Simulation summary

1. Pd₃SeSTe₄ [Cm]: DFT-HSE06 density of states within about 0.4 eV of the Fermi level 0.352 states/eV per atom
2. SrS, (001) surface slab, ca. 15 Å thick, outermost strontium exchanged for zinc: HSEsol ionization energy 7.0 eV
3. (010)-oriented AlGa<sub>2</sub>AsSe<sub>3</sub> surface [Cm, No. 8], thickness t = 5.8 Å: MGGAC (remark: doubtful: the cell's symmetry or starting geometry may have kept it from a lower structure) calculated smallest direct gap 1.119 eV
4. La₄SOSe₄ [Amm2]: vdW-DF-cx hole mass (harmonic mean over directions) 0.600 m_e
5. ordered Ga<sub>0.5</sub>Al<sub>1.5</sub>BP<sub>3</sub> [C2, No. 5], point defect Si<sub>P</sub> (next to 2 Al and 2 B), substituted fraction x = 1/18: TPSSh (remark: doubtful) calculated widest gap near the Fermi level 0.430 eV
6. CuInSTe [Cc], (010) surface, 12.4 Å film: HSE03 electron affinity 4.0 eV
7. Ni<sub>8</sub>MoV [P4/m, No. 83]: OFR2 volume 11 Å³/atom
8. Pd2CuSn [P4/mmm], neutral Cu vacancy, 32-atom cell: r2SCAN+D3(BJ) density of states within about 0.4 eV of the Fermi level 0.442 states/eV per atom
9. Ag<sub>3</sub>MnS<sub>4</sub> [I-42m, No. 121]: DFT-r2SCAN energy of formation -0.3 eV/atom
10. In3GaP2Sb2 [P3m1], Sn substituting for In (next to 3 P and 1 Sb), 16.7% Sn: PBE0 calculated gap between filled and empty levels 0.000 eV
11. Al<sub>8</sub>Fe<sub>4</sub>Hf [I4/mmm, No. 139], point defect Pb<sub>Al</sub> (12-fold site), substituted fraction x = 1/32: DFT-PBEsol substitution energy 2.6 eV
12. Sr2ZnWO6 [I4/m]: DFT-HSE06 calculated smallest direct gap 4.807 eV
13. (100)-oriented Co<sub>2</sub>Y<sub>2</sub>Mg<sub>3</sub> surface [Cmmm, No. 65], thickness t = 3.7 Å: DFT-r2SCAN (remark: doubtful: it includes the strain energy of another functional's geometry) surface energy 1.1 J/m2
14. W [Im-3m], Sb substituting for W, 1 in 32: DFT-r2SCAN lattice constant a 3.176 Å, mean distance from the doped site to its 8 nearest neighbours 2.810 Å, change in volume per atom 0.531 %
15. La2Pt4ZnGa3 [P-4m2], neutral Pt-on-Ga antisite (5-fold site), 30-atom cell: r2SCAN+SOC density of states within about 0.4 eV of the Fermi level 0.563 states/eV per atom
16. Ca<sub>3</sub>SiO [Imma, No. 74], point defect Cr<sub>Ca</sub> (11-fold site), substituted fraction x = 1/18: DFT-r2SCAN lattice constant a 6.623 Å, lattice constant b 9.221 Å, lattice constant c 6.660 Å, mean distance from the doped site to its 2 nearest neighbours 2.140 Å, change in volume per atom -1.935 %
17. SnTe<sub>2</sub> [P6<sub>3</sub>mc, No. 186], point defect I<sub>Te</sub> (site 1 of 2), substituted fraction x = 1/16: r2SCAN+rVV10 substitution energy -0.9 eV
18. Zn<sub>15</sub>Rh [P312, No. 149], point defect H<sub>i</sub><sup>×</sup>, 48-atom cell, Rh-rich growth conditions: DFT-PBEsol defect formation energy 0.6 eV
19. Sn<sub>2</sub>TeSe<sub>6</sub> [C2/m, No. 12], 2D form, layer number N = 1: TASK ionization energy 5.7 eV
20. (100)-oriented SnCdNa<sub>2</sub>S<sub>4</sub> surface [I-4, No. 82], thickness t = 6.4 Å: DFT-HSE06 calculated smallest direct gap 3.207 eV
21. GeO<sub>2</sub> [Ama2, No. 40], point defect P<sub>O</sub> (site 2 of 3), substituted fraction x = 1/24: DFT-HSE06 calculated widest gap near the Fermi level 2.793 eV, calculated gap between filled and empty levels 2.793 eV, net spin moment of the cell 1 μB, largest spin moment on one atom 0.495 μB; vs expt.: undoped GeO2 (rutile, P42/mnm): band gap 4.68 eV (10 K, optical absorption)
22. HfNb2Cr2N5 [R3m], Mo substituting for Cr (site 1 of 2), 1 in 8: DFT-HSE06 (remark: doubtful: the cells may differ in a second way, such as a distortion that only some of them made, so their differences needn't come from the stated change) net spin moment of the cell 16.06 μB
23. Ge<sub>11</sub>Si [R3, No. 146], point defect Va<sub>Ge</sub><sup>×</sup> (site 6 of 7), 48-atom simulation cell: DFT-r2SCAN mean outward shift of the defect site's first shell of neighbours -0.283 Å, largest shift of a host atom 0.430 Å
24. Cu<sub>3</sub>Co<sub>2</sub>Hf<sub>3</sub> [P31m, No. 157]: DFT-HSE06 density of states within about 0.4 eV of the Fermi level 0.400 states/eV per atom
25. MnAl5Cd [Ama2]: PET-OMat-S (machine-learned potential) bulk modulus 81 GPa
26. AgNCO [P2<sub>1</sub>/m, No. 11], point defect W<sub>Ag</sub>, substituted fraction x = 1/8: HSE06+D3(BJ) calculated widest gap near the Fermi level 1.709 eV, calculated gap between filled and empty levels 1.709 eV, net spin moment of the cell 5 μB, largest spin moment on one atom 2.253 μB
27. ε-MoO<sub>3</sub>, point defect Si<sub>Mo</sub>, substituted fraction x = 1/8: rVV10 net spin moment of the cell 2 μB, largest spin moment on one atom 0.922 μB
28. ordered ZnS<sub>0.375</sub>Se<sub>0.625</sub> [R3m, No. 160], point defect Cl<sub>S</sub> (site 2 of 3), substituted fraction x = 1/9: DFT-r2SCAN lattice constant a 3.960 Å, lattice constant c 77.30 Å, mean distance from the doped site to its 4 nearest neighbours 2.599 Å, change in volume per atom 1.661 %
29. GaAlAsSb [R3m], Pb substituting for Ga (next to 4 As), 1 in 8: DFT-HSE06 (remark: doubtful: it includes the strain energy of another functional's geometry) substitution energy 1.5 eV
30. In4GaP5 [I-4m2]: r2SCAN+D3(BJ) energy of formation -0.4 eV/atom
31. ordered Cd<sub>0.6</sub>Zn<sub>0.4</sub>S<sub>0.2</sub>Se<sub>0.8</sub> [Cm, No. 8], point defect Va<sub>Zn</sub><sup>×</sup> (site 1 of 2), 30-atom simulation cell: DFT-r2SCAN (remark: doubtful: the moment doesn't fit the electron count, so bands are partly filled on this k-mesh) net spin moment of the cell 1.006 μB, largest spin moment on one atom 0.163 μB
32. NbTaCdO<sub>6</sub> [Cm, No. 8]: DFT-r2SCAN density 6.631 g/cm³, mean distance to the nearest neighbour 1.910 Å, lattice constant a 9.996 Å, lattice constant b 3.795 Å, lattice constant c 7.063 Å, β of the conventional cell 115.6 °